DFT-r2SCAN gives intermetallic Nb3Re (Fm-3m, #225) a net magnetization of 0.0 Bohr magnetons per atom.
DFT-r2SCAN predicts that gadolinium bismuth vanadium oxide (GdBiV6O18) (P1, #1) has an E_f of -2.5 eV/atom.
In the lab, Al2Cu (I4/mcm) shows a shear modulus of 41.4 GPa (4.2 K, ultrasonic pulse-echo) and a Young's modulus of 103 GPa. DFT-r2SCAN predicts that θ-Al2Cu (I4/mcm, #140) has a shear modulus μ of 44 GPa and a modulus of elasticity of 116 GPa.
DFT-r2SCAN predicts that thorium tin oxide (ThSn2O6) (C2/m, #12) has a cell volume per atom of 14 A^3/atom.